Computed values

compound & space group & case & method & remark & result & experimental value \\
\hline
La4SbP3 & Pm-3m, #221 & - & PBEsol & - & aggregate shear-wave velocity V_S 2.706 km s⁻¹; Debye characteristic temperature from elastic data 293.1 K & - \\
SnSiO4 & Cmmm, #65 & - & PBE & - & computed E_g^dir 2.168 eV & - \\
LaAlGe & I41md, #109 & (001) biaxial strain, ε = +1.2% & PBEsol & - & relative change in the (001) interplanar spacing -0.722 % & - \\
RbN3 & P4/mmm, #123 & (100) in-plane biaxial strain of +3%, no out-of-plane cell relaxation & PBEsol & - & strain energy 5.586 meV per atom; half-trace of the in-plane stress tensor (compression negative) 1.613 GPa & - \\
AlB2N2P & I-4m2 & - & r2SCAN & - & computed E_g^dir 1.597 eV & - \\
NbAlC & P4/nmm, #129 & - & PET-MAD-S 1.6 (machine-learned potential) & - & softest optical mode frequency at q = 0 (negative if unstable) 148.2 1/cm & - \\
β-Mg3As2 & P-3m1, #164 & - & GW (G₀W₀@PBE) & - & computed energy gap 1.30 eV & Mg3As2 (cubic, Ia-3): band gap 2.6 eV \\
Zn2STe & P-4m2 & +3.6% biaxial strain in the (001) plane & PBE & - & electron band mass 0.12 m_0 & - \\
TiMoCu2 & P-6m2, #187 & - & PBEsol & - & average DOS within approximately ±0.2 eV of the Fermi level 0.914 states/eV per atom; ħω_p (directional average) 5.313 eV; ħω_p,ab 5.576 eV; unscreened plasma frequency along c 4.743 eV; ρ_0λ averaged over transport directions 7.609 10⁻¹⁶ Ω m²; basal-plane resistivity scaling figure of merit (ρ_0λ) 6.758 10⁻¹⁶ Ω m² & - \\
ZrTaSi2 & R-3m & - & PBEsol+SOC & doubtful: it includes the strain energy of another functional's geometry & E_f -0.43 eV atom⁻¹ & - \\
stishovite (SiO2) & P42/mnm & - & B3LYP & - & computed E_g^dir 7.960 eV & optical gap 8.75 eV (single crystal, 290 K, optical absorption threshold) \\
GaAlP2 & P-4m2 & - & PBEsol & - & K_0 86 GPa & - \\
GeSi3 & P3m1, #156 & (0001) biaxial strain, ε = -3% & PBEsol & - & shear modulus (VRH average) 60.61 GPa; Young's modulus (Voigt–Reuss–Hill average) 152.8 GPa; elastic constant C11 202.9 GPa; elastic constant C12 68.05 GPa; elastic constant C13 47.69 GPa; elastic constant C33 223.8 GPa & - \\
cubic BAs & - & (001) biaxial strain, ε = -1.5% & PET-OMat-S (machine-learned potential) & - & atomic volume 13.7 Å^3/atom & unstrained BAs (F-43m): volume 13.63 Å³/atom (diffraction) \\
zinc blende CdTe & F-43m, #216 & - & PET-MAD-S 1.6 (machine-learned potential) & - & atomic volume 35.2 Å^3/atom & volume 34.01 Å³/atom (diffraction) \\
TiHfCN & P4/mmm & - & PBEsol & - & atomic volume 10.7 Å^3/atom & - \\
TlI & Cmcm & - & GLLB-SC & - & computed E_g^dir 3.612 eV & band gap 2.79 eV \\
zinc blende SiGe & - & - & PBE0 & - & computed energy gap 1.86 eV & Si0.5Ge0.5 (alloy, amorphous): optical gap 1.43 eV (film, hydrogenated a-Si,Ge:H, about 50 at.% Ge, magnetron sputtered, Tauc plot) \\
rutile SnO2 & - & - & LDA (VWN) & - & harmonic average of the effective mass of holes over crystal directions 1.321 m_0 & - \\
V2CN & P-6m2, #187 & - & PBEsol & - & average DOS within approximately ±0.2 eV of the Fermi level 0.545 states/eV per atom; average v_F 4.194 10⁵ m/s; shear modulus (VRH average) 107.0 GPa; Young's modulus (Voigt–Reuss–Hill average) 284.0 GPa; ħω_p (directional average) 5.214 eV; ħω_p,ab 3.827 eV & - \\
zinc blende InP & - & under uniaxial strain of -2% in the [111] direction & PBE & - & computed E_g^dir 0.613 eV & unstrained InP (F-43m): band gap 1.35 eV (300 K) \\
K4Br3Cl & Pm-3m, #221 & - & PBEsol & - & atomic volume 34.1 Å^3/atom & - \\
B2 RuAl & - & P = 5 GPa & PBEsol & - & electron-phonon coupling strength λ 0.358; electron mean free path at 300 K 9.362 nm & - \\
Ti2CGe MAX phase & - & - & PBE & - & average DOS within approximately ±0.2 eV of the Fermi level 0.391 states/eV per atom & - \\
NaNCO & R3m, #160 & (0001) biaxial strain, ε = +1% & PBEsol & - & K_0 25 GPa & - \\
B2 CoAl & - & - & MACE-MPA-0 (machine-learned potential) & - & atomic volume 11.6 Å^3/atom & - \\
GaAl2N3 & I4/mmm, #139 & (100) in-plane biaxial strain of -2.25%, no out-of-plane cell relaxation & LDA & doubtful & harmonic average of the effective mass of holes over crystal directions 0.687 m_0 & - \\
Na4HCl3 & Pm-3m, #221 & - & PET-OMAD-S (machine-learned potential) & - & Debye characteristic temperature from elastic data 338.9 K & - \\
rock salt BaS & - & (001) biaxial strain, ε = +0.5% & r2SCAN+D3(BJ) & - & atomic volume 33.2 Å^3/atom & unstrained BaS (Fm-3m): volume 32.58 Å³/atom (diffraction) \\
antifluorite Be2C & - & (001) biaxial strain, ε = -3% & PET-OMat-S (machine-learned potential) & - & mean phonon thermal conductivity κ_ph at a temperature of 300 K 140.0 W/mK; lattice contribution to the thermal conductivity normal to the c axis at 300 K 137.0 W/mK; lattice thermal conductivity κ_L along c at 300 K 146.1 W/mK; κ_l,avg (300 K, no isotope scattering) 142.3 W/mK & unstrained Be2C (cubic, Fm-3m): thermal conductivity 21 W/(m K) (293 K) \\
LiZnP & F-43m, #216 & - & PET-OMat-S (machine-learned potential) & - & atomic volume 15.8 Å^3/atom & volume 16.08 Å³/atom (diffraction) \\
AlBNAs & R3m, #160 & - & PBEsol & - & softest optical mode frequency at q = 0 (negative if unstable) 151.3 1/cm; mean phonon thermal conductivity κ_ph at a temperature of 300 K 139.5 W/mK; lattice contribution to the thermal conductivity normal to the c axis at 300 K 162.9 W/mK; lattice thermal conductivity κ_L along c at 300 K 92.86 W/mK; κ_l,avg (300 K, no isotope scattering) 140.8 W/mK & - \\